DFT results

When the (010) surface of Ta2W2Mo (space group Cm) (9.0 Å film) is calculated with r2SCAN meta-GGA, the electron work function is 4.74 eV.

When the Ti4CN(100) surface (space group I-4m2) (6.2 Å film) is calculated with DFT (PBEsol), the electron work function is 3.56 eV.

When a (110)-oriented film of RuAl (about 11 Å thick, with Ti for the outermost Al) is calculated with DFT (PBE), the electron work function is 4.71 eV.

We ran DFT (PBEsol) on a nanosheet of Sn2H (with Cl for the outermost H) (remark: doubtful) and found that its electron work function is 6.20 eV.

When the ThNi2P2(100) surface (space group P4/nmm) (4.1 Å film) is calculated with r2SCAN meta-GGA, the electron work function is 4.01 eV.

When the ZrTaC2(10-10) surface (space group R-3m) (5.6 Å film) is calculated with DFT (PBE), the electron work function is 4.09 eV.

We ran DFT (PBE) on a (10-10)-oriented film of Ta2WN3 (about 9 Å thick (on the ordered crystal's own axes), with As for the outermost N) and found that its electron work function is 4.62 eV.

We ran DFT (PBE) on the (010) surface of TaNbSb2 (space group Imm2) (9.3 Å film) and found that its electron work function is 4.66 eV.

We ran vdW-DF on the PdNi2(001) surface (space group C2/c) (4.2 Å film) and found that its electron work function is 5.02 eV.

We ran DFT (PBEsol) on the pyrite PdSe2(010) surface (6.3 Å film) and found that its electron work function is 5.04 eV. As measured, PdSe2 (puckered pentagonal layered, Pbca) has a work function of 4.88 eV (film, 20 layers, Kelvin probe force microscopy).

We ran DFT-LDA on the rhombohedral Sb(0001) surface (space group R-3m) (7.4 Å film) and found that its electron work function is 4.65 eV. As measured, Sb (R-3m) has a work function of 4.7 eV.

When the half-Heusler LiInSn(110) surface (space group F-43m) (11.8 Å film) is calculated with DFT (PBEsol) (remark: doubtful), the electron work function is 3.72 eV.

When a (0001)-oriented film of Ni (about 8 Å thick, with Pd for the outermost Ni) is calculated with DFT (PBE), the electron work function is 5.13 eV.

When a nanosheet of ordered Hf0.75Zr0.25Se1.75Te0.25 (space group Cm) (1 layer) is calculated with DFT-LDA (remark: doubtful), the electron work function is 5.28 eV.

We ran DFT (PBE) on I substituting for Se (next to 2 Ti and 1 Zr) in a sheet of ordered Zr0.5Ti0.5SeTe (8.33% I) (remark: doubtful) and found that its electron work function is 4.88 eV.

We ran r2SCAN meta-GGA on the bcc In(001) surface (13.3 Å film) and found that its electron work function is 3.91 eV. Measurements on In (I4/mmm) find a work function of 4.09 eV (polycrystal, photoelectric effect).